Simulation summary

Pb2SnTiO6 (lead tin titanium oxide) (space group P4/mmm, No. 123) by GGA-PBE => electron effective mass 0.31 m0
B1 rubidium fluoride, -1% (110) biaxial strain by GGA-PBEsol => electron effective mass 0.48 m0
HfSnSi2O8 (space group Pm), +2% biaxial strain in the (001) plane by GGA-PBEsol => electron effective mass 0.41 m0
Zn3SeTe2 (space group P3m1), -1% biaxial strain in the (0001) plane by GGA-PBEsol => electron effective mass 0.09 m0
InAlZnO4 (space group R3m) by RPBE => electron effective mass 0.28 m0
cubic strontium titanium oxide (space group Pm-3m, No. 221), +1% [110] uniaxial strain by r2SCAN+rVV10 => electron effective mass 0.60 m0; vs measured: SrTiO3 (Pm-3m): electron mass = 1.8 mₑ (roughly, a density-of-states mass, at light doping, below 9 K, from the electronic specific heat, on Nb-doped single crystals)
GaAlO3 (gallium aluminum oxide) (space group R3c, No. 161), -3% (0001) biaxial strain, out-of-plane dimension fixed by PBE+D3 => electron effective mass 0.36 m0
Sr2TiSnO6 (strontium titanium tin oxide) (space group P4/mmm, No. 123), +3.38% shear deformation between [001] and [100] by GGA-PBEsol (remark: doubtful) => electron effective mass 1.74 m0
SnSiO4 (space group I41md), -1.2% biaxial strain in the (001) plane by r²SCAN => electron effective mass 0.31 m0
LuGa2AlS6 (lutetium gallium aluminum sulfide) (space group R3, No. 146) by GGA-PBE => electron effective mass 0.39 m0
ordered Sr0.5Ca0.5TiO3 (space group I-42m, No. 121), -4.5% (001) biaxial strain, out-of-plane dimension fixed by GGA-PBEsol (remark: doubtful) => electron effective mass 0.89 m0
In3Ga2AlP6 (indium gallium aluminum phosphide) (space group P3m1, No. 156) by GGA-PBEsol => electron effective mass 0.18 m0
HfPtS4 (space group P2/m) by GLLB-SC (remark: doubtful: the k-points may have missed a band edge, or a crossing of bands) => electron effective mass 0.42 m0
TiSn2S5Se (space group P3m1, No. 156) by GGA-PBE (remark: doubtful) => electron effective mass 1.00 m0
Li2MnF4 (lithium manganese fluoride) (space group Cmmm, No. 65) by PBE+U => electron effective mass 0.61 m0
Ag5AsS4 (space group Cmc2_1, No. 36) by GGA-PBEsol => electron effective mass 0.22 m0
BaMgOS (space group R3m, No. 160) by revTPSS => electron effective mass 0.31 m0
yttrium orthoaluminate (space group R32, No. 155) by GGA-PBE => electron effective mass 0.48 m0
MnI2, sheet by MS2 (remark: doubtful) => electron effective mass 0.97 m0
CdMnSe2 (space group Cm), +0.75% uniaxial strain along [001] by r²SCAN => electron effective mass 0.18 m0
Cs2BaPbBr6 (space group P4/mmm) by PBE+D3 => electron effective mass 0.29 m0
10H-SiC (space group P3m1), +3.6% uniaxial strain along [1-100], other dimensions held by r²SCAN => electron effective mass 0.47 m0; vs measured: unstrained SiC (alpha, wurtzite, P63mc): electron mass = 0.6 m_e (300 K)
yttrium tantalate (space group P2_1, No. 4), +0.8% (001) biaxial strain by GGA-PBEsol => electron effective mass 1.34 m0
Ca2MgH4P2O10 (space group P-1, No. 2), +1% (001) biaxial strain by GGA-PBEsol => electron effective mass 0.47 m0